{"formula": "HfO2", "sg": "P-3m1", "case": "+3.6% shear strain between [11-20] and [0001]", "xc": "PET-OMat-S+D3(BJ) (machine-learned potential)", "strain energy [meV per atom]": 0.445, "shearing stress [GPa]": 0.285}
{"formula": "Zn4S3Se", "sg": "Pm", "case": "+0.75% uniaxial strain along [001]", "xc": "DFT-LDA", "conduction-band effective mass [m_0]": 0.16}
{"formula": "h-BN", "sg": "P63/mmc", "xc": "hybrid DFT (HSE06)", "calculated smallest direct gap [eV]": 4.847, "experiment": "BN (hexagonal (layered), P63/mmc): smallest direct gap = 6.42 eV (film, 300 K, photocurrent excitation spectroscopy)"}
{"formula": "AlGaW4C2", "sg": "P-6m2", "case": "+1% uniaxial strain along [0001]", "xc": "DFT (PBE)", "electronic density of states near the Fermi level (within about 0.2 eV) [states/eV per atom]": 0.601, "strain energy [meV per atom]": 0.810, "tension-positive uniaxial stress [GPa]": 1.586}
{"formula": "TaBiSr2O6", "sg": "P4/mmm", "xc": "DFT (PBE)", "formation energy per atom [eV/atom]": -2.28}
{"formula": "rock-salt YSe", "xc": "DFT-LDA", "mean atomic volume [Å³ per atom]": 22.4, "experiment": "volume = 23.19 Å³/atom (diffraction)"}
{"formula": "NiPt2Fe", "sg": "P4/mmm", "case": "+2.25% shear strain between [100] and [001]", "xc": "TPSS", "magnetization M [μB per atom]": 1.23}
{"formula": "Sn5Li13", "sg": "P-3m1", "case": "-0.8% uniaxial strain along [1-100]", "xc": "DFT (r2SCAN)", "unit-cell parameter a [Å]": 4.661, "c [Å]": 17.03, "density [g/cc]": 3.525, "mean nearest-neighbor separation [Å]": 2.796, "minimum first-shell distance around Li [Å]": 2.763, "distance from Li to its farthest first-shell neighbor [Å]": 3.396, "experiment": "unstrained Sn5Li13 (P-3m1): density = 3.46 g/cm³; unstrained Sn5Li13 (trigonal, P-3m1): a = 4.7, c = 17.12 Å"}